Within r2SCAN+rVV10, tetragonal Sn2TiO6 (P42/mnm) is found to have a compression modulus of 222 GPa.

Within r2SCAN+rVV10, monoclinic MoTa12O33 (C2) is found to have a compression modulus of 192 GPa.

Within r2SCAN, with independent particles, ε-dititanium nitride is found to have a film k at 365 nm of 2.34 and a n (film, λ = 365 nm) of 2.26.

Within DFT-r2SCAN, the (110) surface of monoclinic Na2PO3 (C2/m) is found to have a surface energy γ of 0.37 J m⁻².

hexagonal Ga2Ce (P6/mmm) was studied in DFT-r2SCAN, where its maximum local magnetic moment equals 0.94 μB, its μ_0M_s equals 0.18 T, its abs((N_↑ − N_↓)/(N_↑ + N_↓)) at E_F equals 64 % and its E(lowest non-FM order) − E(FM) equals 5 meV per magnetic atom. In the lab, it shows a saturation moment per atom of 0.4667 μB.

tetragonal CdAgZr2 (P4mm) was studied in DFT-r2SCAN, where its electrical resistivity due to phonon scattering at 300 K along the least resistive direction equals 20.29 micro-ohm cm, its electrical resistivity anisotropy ratio (max/min) equals 2.21, its phonon contribution to the resistivity at 77 K (Ziman formula, r2SCAN meta-GGA) equals 4.72 micro-ohm cm, its r2SCAN phonon-limited TCR at 300 K equals 0.350 % per K, its Drude relaxation time at 300 K (r2SCAN) equals 14.9 fs and its r2SCAN plasma frequency equals 3.64 eV.

Within ensemble Monte Carlo (on r2SCAN's valleys corrected by HSE06), tetragonal Zn4TeSe3 (I-42m) (bands: hse06, direction: fastest, kelvin: 300, field: 100, length: 50) is found to have a peak electron drift velocity of 1.70 10⁷ cm/s, a field E at which electron v_d reaches 90% of v_max of 19 kV/cm, an electric field at peak electron drift velocity of 25 kV/cm, an electron velocity roll-off from the peak field E_p to 2E_p of 29 %, an electron drift velocity at 100 kV/cm of 0.85 10⁷ cm/s and an ensemble-averaged electron energy at a field strength of 100 kV/cm of 1.006 eV.

CeHf3O8 (P1) was studied in r2SCAN, at 300 K with vibrations, where its mean atomic volume at T = 300 K (r²SCAN, lattice vibrations included) equals 11.92 Å³/atom.

Within DFT-HSE06, MgGeP2 (I-42d) is found to have a calculated E_g (direct) of 2.11 eV, a mass per unit volume of 2.99 g cm⁻³ and a formation energy with respect to competing phases of 3 meV/atom. Measurements on MgGeP2 (sphalerite, F-43m) find a band gap of 2.0 eV and a density of 2.92 g/cm³ (298 K, X-ray).

Within DFT-r2SCAN, Ti2CuSi4 (Cmcm) is found to have a formation energy of -0.49 eV atom⁻¹.

Within r2SCAN+U with independent particles and r2SCAN+U's gap, at 589 nm, γ-sodium ferrite is found to have an optical birefringence at λ = 589 nm (provided ħω is below the direct bandgap) of 0.032 and a sub-direct-gap refractive index n(589 nm) of 2.01.

Within DFT-r2SCAN, the (123) surface of orthorhombic Co6Fe5Mn (Immm) is found to have a WF of 4.91 eV.

The (20-1) surface of monoclinic Ti6BN3 (P21/m) was studied in DFT-r2SCAN, where its WF equals 4.30 eV.

Within DFT-PBEsol, tetragonal Sn3Sr5 (I4/mcm) is found to have a rigidity modulus of 19 GPa and a Young's modulus E of 47 GPa.

Within r2SCAN+rVV10, the (10-11) surface of rhombohedral HoCsTe2 (R-3m) is found to have a surface energy γ of 0.47 J m⁻².

The (001) surface of orthorhombic SrV2O6 (strontium metavanadate) (Pnma) was studied in DFT-r2SCAN, where its ionisation energy equals 7.15 eV.